Crystal, Symmetry, System, Method, Remark, Result, experiment
MnMo₅Ru₂C₄N₄, "P3m1, #156", short dopant–dopant distance, HSE06, -, density of states within about 0.4 eV of the Fermi level 0.367 states/eV per atom, -
ScRuSi, "P6̄2m, #189", "Bi_Si (9-fold site), substituted fraction x = 1/9", r2SCAN, -, lattice constant a 6.926 Å; lattice constant c 3.437 Å; mean distance from the doped site to its 9 nearest neighbours 2.812 Å; change in volume per atom 3.331 %, -
K₂S₂O₅(010), "P2₁/m, #11", 6.1 Å thin film, HSE06, -, calculated smallest direct gap 4.699 eV, -
BaCoSeSO₈, "Cm, #8", -, TM, -, net moment 0.25 μB per atom, -
Al₅P₂Sb₃, "I4̄m2, #119", -, PBEsol, -, transverse speed of sound in a polycrystal 3.034 km/s; elastic Debye temperature 342.3 K, -
IrRh₅Sn₈, "P1̄, #2", -, r2SCAN, -, volume 20.0 Å³ per atom, -
MoO3, Pnna, "neutral O vacancy (next to 1 Mo), 32-atom cell, O-rich", PBEsol, -, defect formation energy 3.30 eV, -
LaRh₂ZnSi, "P4/nmm, #129", "Hᵢ⁰, 30-atom supercell, referenced to the pure elements", PET-OMat-S (machine-learned potential), -, defect formation energy 0.10 eV, -
In2Al2GaP3S3, Pmm2, -, PET-MAD-S 1.6 (machine-learned potential), -, bulk modulus 49 GPa, -
DyNi₂Si₂(100), "I4/mmm, #139", 3.9 Å thin film, PBEsol, -, surface energy 1.88 J/m², -
beta-magnesium molybdate, -, "P_Mg (site 2 of 2), substituted fraction x = 1/4", r2SCAN+rVV10, -, calculated widest gap near the Fermi level 1.602 eV; calculated gap between filled and empty levels 0.196 eV, "undoped MgMoO4 (C2/m): band gap 4.97 eV (single crystal, optical absorption edge)"
YSc₂Al(110), "P4mm, #99", 4.7 Å thin film, BEEF-vdW, doubtful: it includes the strain energy of another functional's geometry, surface energy 1.13 J/m², -
GeSi₃, "Pm, #6", "V_Si⁰ (site 2 of 12), in the germanium-rich limit, using a cell of 32 atoms", LDA, doubtful: it includes the strain energy of another functional's geometry, defect formation energy 2.84 eV, -
LaRhPdIn₂(100), "P4/nmm, #129", 9.1 Å thin film, PBEsol, -, density of states within about 0.2 eV of the Fermi level 0.592 states/eV per atom, -
Fe2PtPdNi2, P4/mmm, "(101) surface, 7.7 Å film", LDA, -, net moment 1.31 μB per atom, -
Ti₂Ni(110), "Cmcm, #63", 8.5 Å thin film, PBEsol, -, density of states within about 0.2 eV of the Fermi level 1.389 states/eV per atom, -
Ti₂NbRu₆Al₃(101̄0), "P3̄m1, #164", 11.1 Å thin film, r2SCAN, -, work function 4.19 eV, -
PdNiF₂, "R3̄m, #166", -, PBEsol, -, lattice constant a 2.849 Å; lattice constant c 21.18 Å; density 6.794 g/cm³; mean distance to the nearest neighbour 2.106 Å; shortest distance between two atoms 2.025 Å, -
Rb₂Co₂NiS₄(110), "Fmmm, #69", 9.8 Å thin film, r2SCAN+rVV10, -, electron affinity 3.40 eV, -
NbRuAu, "Cmcm, #63", "Au_Nb⁰, 36-atom supercell", PBEsol, -, density of states within about 0.4 eV of the Fermi level 0.539 states/eV per atom, -
Ni2GeO4, Fd-3m, "Sn substituting for Ni, 25% Sn", HSE06, "doubtful: the moment doesn't fit the electron count, so bands are partly filled on this k-mesh", calculated widest gap near the Fermi level 1.345 eV; calculated gap between filled and empty levels 0.000 eV; net spin moment of the cell 5.185 μB; largest spin moment on one atom 1.626 μB, -
Li₂GeZrSe₄, "P2/m, #10", "P_Se (next to 2 Ge, 3 Li and 1 Zr), 25% P substitution", LDA, -, calculated gap between filled and empty levels 0.000 eV, -
IrCo, "R3m, #160", "Ru_Co (site 4 of 4), 25% Ru substitution", optB88-vdW, not the ground state, density of states within about 0.4 eV of the Fermi level 1.176 states/eV per atom; spin polarisation near the Fermi level -19.96 %; net spin moment of the cell 4.705 μB; largest spin moment on one atom 1.578 μB, -
Hf2Rh, Fd-3m, "Sc substituting for Hf (6-fold site), 1 in 16", r2SCAN+SOC, doubtful: it includes the strain energy of another functional's geometry, substitution energy 0.02 eV, -
TiAuAl, -, "(112̄0)-oriented slab, thickness ~9 Å, In replacing the outermost Al atoms", r2SCAN, -, density of states within about 0.2 eV of the Fermi level 0.881 states/eV per atom, -
triniobium octabromide, -, "V_Br⁰ (site 2 of 4) in a sheet, 33-atom supercell", rev-vdW-DF2, -, density of states within about 0.4 eV of the Fermi level 0.335 states/eV per atom, -
rhombohedral lanthanum aluminum oxide, -, "Ta_Al, substituted fraction x = 1/8", r2SCAN+rVV10, -, net spin moment of the cell 2 μB, -
Zn₆S₄SeTe, "Cm, #8", "V_S⁰ (site 3 of 4), 36-atom supercell, referenced to the pure elements", HSE06, -, defect formation energy 3.78 eV, -
La₃NiInSbS₆, "P1, #1", pair in the far arrangement, PBEsol+DMFT, -, largest lasting moment of a d shell in the paramagnet 0.300 μB; largest instantaneous moment of a d shell 1.027 μB, -
BaZn₂SiGeO₇, "P2₁/m, #11", -, r2SCAN, -, mean distance from Si to its 4 nearest neighbours 1.635 Å; mean distance from Ge to its 4 nearest neighbours 1.762 Å, -
Au10Zn2Bi, P-1, "Ga substituting for Zn (site 1 of 2), 1 in 4", mBEEF, doubtful: it includes the strain energy of another functional's geometry, substitution energy -0.04 eV, -
Ca3Ag6SnSi5, Fmm2, -, HISS, -, density of states within about 0.4 eV of the Fermi level 0.242 states/eV per atom, -